DFT results

With HSE12, we obtain for NaLaVO4 (space group P4/nmm) (under uniaxial strain of -1.5% in the [001] direction) (remark: not the ground state) a cell volume per atom of 12.6 A^3/atom. Calculations on Sr2Li2CoO2S2 (space group I4/mmm) (+1.5% uniaxial strain along [001], other dimensions held) with hybrid DFT (HSE06) yield a computed energy band gap of 0.00 eV. With DFT (r2SCAN), we obtain for AlBP2 (space group P-4m2) a cell volume per atom of 15.8 A^3/atom. With DFT (r2SCAN), we obtain for Cs3KAg2Sb2 (space group Pm) a formation energy per atom of -0.50 eV/atom. Calculations on La2YAlN (space group P4/mmm) with DFT (PBEsol) yield a S-wave velocity of the polycrystalline material of 2.972 km/s and a Debye characteristic temperature from elastic data of 339.5 K. With DFT (r2SCAN), we obtain for CdMg3SeTe3 (space group Amm2) a crystallographic density Dx of 4.160 g/cm3, a mean nearest-neighbor separation of 2.699 Å, an a-axis length of 4.514 Å, a cell parameter along the b axis of 9.013 Å, a lattice parameter c of 12.70 Å and an average Mg-site bond length (4 nearest neighbors) of 2.751 Å. With vdW-DF2, we obtain for Ti6HfSiC4 (space group P-6m2) a cell volume per atom of 13.5 A^3/atom. With DFT (r2SCAN), we obtain for Ta2NbAsSb2 (space group Amm2) a crystallographic density Dx of 10.74 g/cm3, a mean nearest-neighbor separation of 2.689 Å, an a-axis length of 3.621 Å, a cell parameter along the b axis of 10.69 Å, a lattice parameter c of 6.181 Å and an average Sb-site bond length (6 nearest neighbors) of 2.799 Å. With AM05, we obtain for YSeCl (space group F-43m) a strong-absorption edge at α = 10 × 10⁴ cm⁻¹ of 3.033 eV, a R at 589 nm of 22.44 %, an optical constant n at 589 nm of 2.800, an Im(ñ) at 589 nm of 0.000, an optical constant n at 193 nm of 1.914 and an Im(ñ) at 193 nm of 1.360. With evGW0@r²SCAN, we obtain for CdAlSiN3 (space group P21) a computed energy band gap of 3.54 eV. Calculations on Na3InI6 (space group R-3) with PET-OMAD-S (machine-learned potential) yield a cell volume per atom of 37.4 A^3/atom. With DFT (PBEsol), we obtain for AuCu3 (space group Pmmm) a cell volume per atom of 12.8 A^3/atom. Experimentally, AuCu3 (Pm-3m) has a volume of 13.08 Å³/atom (diffraction). Calculations on K2AuP (space group Cmcm) with DFT (PBEsol) yield a G_Hill of 11.60 GPa, a VRH Young's modulus of 30.13 GPa, a Hill-averaged Poisson ratio of 0.298, a polycrystalline longitudinal elastic wave velocity vl of 2.944 km/s and a S-wave velocity of the polycrystalline material of 1.578 km/s. With DFT (PBEsol), we obtain for Sn2CGe (space group Fmm2) a minimum optical phonon frequency ω_min at the Γ point (imaginary modes negative) of 53.91 cm^-1. With DFT (PBEsol), we obtain for PtNi2Cu3 (space group P-6m2) a K0 of 207 GPa. Calculations on SrCaRh2Ge2 (space group P4mm) with PET-OMat-S (machine-learned potential) yield a cell volume per atom of 22.2 A^3/atom. Calculations on LaScAu2O6 (space group P2/m) with SevenNet-0 (machine-learned potential) (remark: without LO-TO splitting) yield a highest Γ-point phonon frequency of 680 cm^-1. Calculations on CsCl-type AlRu with DFT (PBEsol) yield a cell volume per atom of 13.2 A^3/atom. As measured, AlRu (Pm-3m) has a volume of 13.39 Å³/atom (diffraction). Calculations on sodium tetrathioantimonate (space group I-43m) with r²SCAN-L yield a formation energy per atom of -0.93 eV/atom. With DFT (PBEsol), we obtain for BiInO3 (space group Pna21) (+1.5% biaxial strain in the (010) plane, other dimensions held) (remark: without LO-TO splitting) a highest Γ-point phonon frequency of 551 cm^-1. With mBEEF, we obtain for InYAuAg (space group F-43m) a formation energy per atom of -0.68 eV/atom. With DFT (r2SCAN), we obtain for Ge2SiC (space group Pmm2) (under biaxial strain of +3% in the (001) plane) (remark: doubtful: the k-mesh, or the interpolation on it, may be too coarse) an a-axis length of 3.294 Å, a cell parameter along the b axis of 3.879 Å, a lattice parameter c of 5.162 Å, a crystallographic density Dx of 4.667 g/cm3, a mean nearest-neighbor separation of 2.097 Å and a shortest center-to-vertex distance in the Si coordination polyhedron of 1.927 Å. Calculations on Sr2Ca2Mg2As3P (space group Cm) with HISS yield a cell volume per atom of 26.1 A^3/atom. With DFT (r2SCAN), we obtain for Ga4PSb3 (space group Cm) (-2.4% biaxial strain in the (001) plane, other dimensions held) a minimum optical phonon frequency ω_min at the Γ point (imaginary modes negative) of 36.70 cm^-1.